Computed values

Compound  Symmetry  measured  Method  Energy of formation [eV/atom]
hexagonal Ni₃In₂Sn  #187  -  r2SCAN  -0.2
LuCoSi  P4/nmm  -  r2SCAN  -0.7
trigonal In₂Hf₇N₈  #164  -  r2SCAN  -1.6
rhombohedral Hf₃C₂Sb₂  #166  -  r2SCAN  -0.8
AgCuMgSiTe3Se  P1  -  r²SCAN+rVV10  -0.4
hexagonal Ni₃ZnGa₂  #187  -  r2SCAN  -0.3
monoclinic La₂CuRhO₆  #14  -  r2SCAN  -2.3
CsSbSe3  P21  -  r²SCAN+rVV10  -0.7
Sn(SO4)F2  P4/n  -  r²SCAN+rVV10  -1.8
MgPd5Te  P4/mmm  -  PBEsol  -0.5
orthorhombic TaCu₆Ga₄Al₂  #71  -  r2SCAN  -0.1
HoErOsB6  Pbam  -  r²SCAN+rVV10  -0.8
tetragonal CaHgF₄  #123  -  r²SCAN+rVV10  -3.0
hexagonal KTaMo₂Se₆  #189  -  r²SCAN+rVV10  -1.0
NaGdI4  P2/c  -  r2SCAN  -1.5
RbZn7Sc15HfO32  Cm  -  r²SCANh  -3.2
Au2Ti7N6  P-3m1  -  PBEsol  -1.6
tetragonal Sc₂Rh₃Hg₂  #123  -  r2SCAN  -0.6
monoclinic CaZr₂O₅  #15  -  r2SCAN  -3.5
tetragonal CeBiOS₂  #129  -  r²SCAN+rVV10  -2.0
rhombohedral scandium(III) carbonate  #155  -  r2SCAN  -2.3
orthorhombic AlBN₂  #33  -  r2SCAN  -1.3
tetragonal MgRh₄ZnTe₂  #99  -  r2SCAN  -0.4
monoclinic La₄CdGa₃  #8  -  r2SCAN  -0.6
BaNdFeO4  Pnma  -  r²SCAN+U  -2.9
CoIrGe2  Pmn21  -  r2SCAN  -0.2
hexagonal Rh₃SnBi  #187  -  r²SCAN+rVV10  -0.2
CsCl-type ruthenium monosilicide  -  RuSi (phase not stated): formation enthalpy -15.9 kcal/mol (298 K)  r²SCAN+rVV10  -0.7
mercury pyroantimonate pyrochlore  -  -  r2SCAN  -1.2
orthorhombic Bi₂MgSe₄  #74  -  r2SCAN  -0.6
beta-sodium vanadium trioxide  -  NaVO3 (C2/c): formation enthalpy -1148 kJ/mol (298 K, Barin's thermochemical tables)  r2SCAN  -2.4
Pd3Be2P  P4/mmm  -  PBEsol  -0.5